Simulation summary

With r2SCAN0, we obtain for La5AgS8 (space group I-4) (+1.6% biaxial strain in the (100) plane, other dimensions held) a calculated band gap of 3.45 eV.
With CAM-B3LYP, we obtain for orthorhombic NaIn2Br3 (space group Immm) (chemically ordered, Immm) a calculated band gap of 4.89 eV.
With HSE12s+SOC, we obtain for La2Cu2O5 (space group Pbam) a calculated band gap of 0.00 eV.
Calculations on CuPt-ordered Ga2PAs with GW (G0W0 from PBE) yield a calculated band gap of 1.82 eV. In experiments on GaP0.5As0.5 (alloy, F-43m), the band gap is 2.05 eV.
Calculations on AgCNS (space group C2/c) with evGW0@r2SCAN yield a calculated band gap of 3.90 eV. Measurements on AgCNS (C2/c) find a band gap of 3.4 eV (powder, nanostructure, diffuse reflectance).
Calculations on Si2CP4 (space group Aea2) with HSE06 hybrid DFT yield a calculated band gap of 0.51 eV.
With PBEsol+DMFT, we obtain for monoclinic Ru2Cu4Al5In3 (space group C2) a calculated band gap of 0.00 eV.
Calculations on tetragonal YPt2Ge2 (space group P4/nmm) with rev-vdW-DF2 (remark: doubtful: it relaxed to a cell whose proportions differ from the given one's by over 8%) yield a calculated band gap of 0.00 eV.
Calculations on cubic cadmium sulfide (space group F-43m) with r2SCAN+SOC yield a calculated band gap of 1.51 eV. In experiments on CdS (F-43m), the band gap is 2.42 eV (sphalerite, 298 K).
Calculations on rhombohedral Pb4SiC5 (space group R3m) with HSE06 hybrid DFT yield a calculated band gap of 0.00 eV.
Calculations on Hg2GeTe4 (space group I-4) (-3% biaxial strain in the (100) plane) with HSE06 hybrid DFT yield a calculated band gap of 0.71 eV. Experimentally, unstrained Hg2GeTe4 (I-4) has a band gap of 0.4 eV (polycrystal, Goldsmid-Sharp estimate from the measured Seebeck maximum).
Calculations on RuAgP (space group F-43m) with MS1 yield a calculated band gap of 0.00 eV.
Calculations on r-boron nitride (pressure: 3 GPa) with optB88-vdW yield a calculated band gap of 4.04 eV. Experiment gives BN (3-layer polytype, R3m) at ambient pressure an optical gap of 5.95 eV (8 K, micro-photoluminescence).
Calculations on orthorhombic Al2STe2 (space group Imm2) with WC yield a calculated band gap of 2.08 eV.
With HISS, we obtain for orthorhombic MnFe3B4 (space group Pmm2) a calculated band gap of 0.00 eV.
With HSE06 hybrid DFT, we obtain for hexagonal BaRh3Sn2 (space group P6/mmm) a calculated band gap of 0.00 eV.
With r2SCAN meta-GGA, we obtain for hexagonal strontium stannate (space group P63mc) (pressure: 15 GPa) a calculated band gap of 3.52 eV. Experiment gives SrSnO3 (perovskite, Pnma) at ambient pressure an optical gap of 4.06 eV.
Calculations on hexagonal LuNi5 (space group P6/mmm) with PBEsol+DMFT yield a calculated band gap of 0.00 eV.
Calculations on rhombohedral Sc2STe2 (space group R-3m) with HSE06 hybrid DFT yield a calculated band gap of 0.47 eV.
Calculations on hexagonal Ti4Al3 (space group P6/mmm) (+1% [11-20] uniaxial strain) with r2SCAN meta-GGA yield a calculated band gap of 0.00 eV.
Calculations on AlBiS (space group Cmc21) (-3% biaxial strain in the (001) plane) with DFT-LDA yield a calculated band gap of 0.00 eV.
With HSE06 hybrid DFT, we obtain for triclinic Cd3P2O8 (space group P-1) a calculated band gap of 4.06 eV.
With SOGGA, we obtain for Co2WSi3 (space group P-4m2) (+1.6% biaxial strain in the (001) plane) a calculated band gap of 0.26 eV.
Calculations on orthorhombic phosphorus trifluoride (space group Ama2) (pressure: 8 GPa) with GW (G0W0 from r2SCAN) yield a calculated band gap of 9.56 eV.